First-principles data

NaOsO3 (Pnma) / vdW-DF-cx / atomic volume: 10.9 Å³ per atom
rutile TiO2 (P4_2/mnm) / vdW-DF2 / atomic volume: 11.1 Å³ per atom; vs measured: volume = 10.40 Å³/atom (diffraction)
MnGeO3 (Pbca) / optB88-vdW / atomic volume: 12.4 Å³ per atom; vs measured: volume = 12.20 Å³/atom (diffraction)
Sm2Mn3Sb4S12 (C2/m) / SCAN / atomic volume: 22.0 Å³ per atom; vs measured: volume = 22.05 Å³/atom (293 K, diffraction)
Cu2MnAl Heusler alloy (Fm-3m) / PBE+D3 / atomic volume: 12.5 Å³ per atom; vs measured: volume = 13.17 Å³/atom (diffraction)
EuSe2 (I4/mcm) / optB86b-vdW / atomic volume: 25.3 Å³ per atom
perovskite KNiF3 (Pm-3m) / r²SCAN+U, at 300 K with vibrations / atomic volume: 13.2 Å³ per atom
LiAlO2 (P4_12_12) / BLYP / atomic volume: 10.9 Å³ per atom; vs measured: volume = 10.52 Å³/atom (diffraction)